Simulation summary

DFT-r2SCAN gives NiIn3 [P4/nmm] (no spin) a V/N of 21.6 Å³ per atom.
DFT-r2SCAN gives triclinic Mn3O10P2 [P-1, no. 2] a V/N of 10.8 Å³ per atom.
r²SCAN+rVV10 gives orthorhombic I2Zr [Pnma, no. 62] a V/N of 32.3 Å³ per atom. When I2Zr (P21/m) is measured, the volume is 31.61 Å³/atom (diffraction).
DFT-r2SCAN gives tetragonal GaH8Na [I-4, no. 82] a V/N of 14.8 Å³ per atom.
DFT-r2SCAN predicts that tetragonal InIr2Zn2 [I4/mmm, no. 139] has a V/N of 14.8 Å³ per atom.
DFT-r2SCAN gives orthorhombic C2LaMn [Amm2, no. 38] a V/N of 14.6 Å³ per atom.
DFT-r2SCAN gives orthorhombic F4LiMo [Cmmm, no. 65] a V/N of 11.6 Å³ per atom.
DFT-r2SCAN predicts that orthorhombic KVO3·H2O [Pnma, no. 62] has a V/N of 12.5 Å³ per atom.
DFT-r2SCAN predicts that hexagonal AlIrU [P-62m, no. 189] has a V/N of 19.0 Å³ per atom.
DFT-r2SCAN gives hexagonal Pb3SnZr5 [P63/mcm, no. 193] a V/N of 23.1 Å³ per atom.
r²SCAN+U gives CrO2 [Pbcn] a V/N of 9.4 Å³ per atom. When CrO2 (P42/mnm) is measured, the volume is 9.50 Å³/atom (diffraction).
r²SCAN+U+rVV10 predicts that orthorhombic Br6MnNb [Pnnm, no. 58] has a V/N of 29.4 Å³ per atom.
r²SCAN+U predicts that orthorhombic BaNiO3Rb [Cmce, no. 64] has a V/N of 17.9 Å³ per atom.
DFT-r2SCAN predicts that Ni2Al [P2/m] has a V/N of 11.2 Å³ per atom.
DFT-r2SCAN gives Rb2Pd3F12 [P-4] a V/N of 16.5 Å³ per atom.
r²SCAN+rVV10 predicts that orthorhombic ClIrTe [Pmmn, no. 59] (no spin) has a V/N of 23.5 Å³ per atom.
r²SCAN+rVV10 gives orthorhombic GeSe2Sn [Pmn21, no. 31] a V/N of 25.3 Å³ per atom.
r²SCAN+rVV10 predicts that bromide of Millon's base (BrHg2N) has a V/N of 26.8 Å³ per atom.
r²SCAN+rVV10 gives BaBe2O3 [P63/mmc] a V/N of 13.1 Å³ per atom.
r²SCAN+rVV10 predicts that orthorhombic Cl6Sn2Sr [Amm2, no. 38] has a V/N of 25.8 Å³ per atom.
r²SCANh gives orthorhombic AuBrO2Pb [Cmcm, no. 63] a V/N of 20.6 Å³ per atom.
DFT-r2SCAN gives rhombohedral AlH6Nd [R-3, no. 148] a V/N of 9.1 Å³ per atom.
DFT-r2SCAN gives orthorhombic Au2P2Tl [Cmcm, no. 63] a V/N of 21.3 Å³ per atom.
r²SCAN+U gives CaCoTc2O6 [R3] a V/N of 11.2 Å³ per atom.